LDA gives Co3Pd4 [C2/m] a net magnetic moment μ of 1.0 Bohr magnetons per atom.

PBEsol gives MgZnSSe(11-20) [P3m1] (4.0-Å-thick slab) a valence band maximum below the vacuum level of 6.4 eV.

r2SCAN+rVV10 gives a two-dimensional structure of GeSb2STe3 [R3m] (layer count 2) (remark: doubtful) a valence band maximum below the vacuum level of 4.1 eV.

PBEsol predicts that arsenic substituting for tellurium in NaAlSTe [Pmm2] (sublattice concentration 1/8) (remark: doubtful) has a total spin magnetic moment of the cell of 0.332 μ_B and a largest local spin magnetic moment μ_spin of 0.086 μ_B.

MACE-MPA-0 (machine-learned potential) predicts that Ge substituting for Al in LaAlO3 [I4/mcm] (1 in 8) has a ΔE_sub of 4.4 eV.

RPBE gives a two-dimensional structure of WSSe (remark: doubtful) a valence band maximum below the vacuum level of 4.9 eV.

PBE predicts that TiTaGe2 [Amm2] has a frequency of the lowest Γ-point optical mode (negative values denote imaginary frequencies) of 93.52 cm-1.

optB88-vdW gives TeSe(1 1 0) [P4/mmm] (11.5-Å-thick slab) a work function φ of 5.3 eV.

PBEsol gives NaCl-type barium telluride a length of lattice vector a of 6.943 angstrom, a density of 5.258 g/cc, an average nearest-neighbor distance of 3.472 angstrom and a Te–neighbour distance averaged over the 6 closest atoms of 3.472 angstrom. In experiments on BaTe (Fm-3m), a = 6.99 Å (powder, X-ray diffraction) and the density is 5.13 g/cm³ (298 K).

r²SCAN gives Mg3NiC4(0 1 0) [Immm] (8.6-Å-thick slab) an EA of 3.6 eV.

PBE gives gallium substituting for aluminum in cubic Laves phase yttrium dialuminide (sublattice concentration 1/16) a length of lattice vector a of 7.868 angstrom, an average distance from the impurity site to the 6 nearest atoms of 2.792 angstrom and a relative change in volume per atom of -0.251 %.

PET-MAD-S 1.6 (machine-learned potential) predicts that Ga2AlPAs2(0 1 0) [Imm2] (6.0-Å-thick slab) has a surface energy γ of 0.8 J/m^2.

r²SCAN gives rutile hafnium oxide(0 0 1) [P42/mnm] (8.0-Å-thick slab) a surface energy γ of 2.2 J/m^2.

MACE-MPA-0 (machine-learned potential) gives Ti2NbAl3 [P-3m1] an arithmetic mean of the Voigt and Reuss shear moduli of 42.92 GPa, an E_VRH of 115.4 GPa, an elastic stiffness constant C11 of 198.2 GPa, an elastic stiffness constant C12 of 123.5 GPa, an elastic stiffness constant C13 of 43.40 GPa and an elastic stiffness constant C33 of 292.0 GPa.

PBEsol gives the (110) surface of FeB [I41/amd] (6.2 Å film) a surface energy γ of 2.5 J/m^2.

PBE predicts that the (100) surface of NaBiS2 [Fdd2] (6.1 Å film) has an EA of 4.0 eV.

PBE predicts that hcp iridium(0001) (6.7-Å-thick slab) has an average nearest-neighbor distance of 2.704 angstrom, a film thickness (nucleus to nucleus) of 4.380 angstrom and a smallest interatomic separation of 2.704 angstrom.

WC gives IrNiGaBi [Pmn21] a calculated E_gap of 0.0 eV.

PBE+D3(BJ) gives ZrSnS4 [P2/m] a mean interlayer distance of 5.710 angstrom.

PET-OMAD-S (machine-learned potential) gives In2AlP3 [Cc] an enthalpy of formation of -0.3 eV per atom.

HSE06@PBE gives Na4H3F(1 1 0) [P4/mmm] (4.7-Å-thick slab) a valence band maximum below the vacuum level of 5.0 eV.

rSCAN gives the (001) surface of alpha-cristobalite GeO2 [P41212] (12.6 Å film) a valence band maximum below the vacuum level of 8.4 eV.

PBEsol gives Ag2InN2I(1 0 0) [I-4m2] (4.3-Å-thick slab) a surface energy γ of 0.6 J/m^2.

r²SCAN predicts that sulfur substituting for nitrogen (next to 2 Ge and 1 Si) in SiGe5N8 [I-4] (with 12.5% sulfur) has a length of lattice vector a of 7.077 angstrom, a c lattice constant of 6.837 angstrom, an average distance from the impurity site to the 3 nearest atoms of 2.221 angstrom and a relative change in volume per atom of 11.16 %.